MgNi$_2$Al in Fm$\bar{3}$m; r2SCAN; calculated band-gap energy: 0.00 eV
Zr$_2$N$_2$S in P$\bar{3}$m1; M06-2X; calculated band-gap energy: 3.97 eV [measured: Zr2N2S (P63/mmc): optical gap = 2.9 eV (film, nanostructure, 99 nm, ellipsometry)]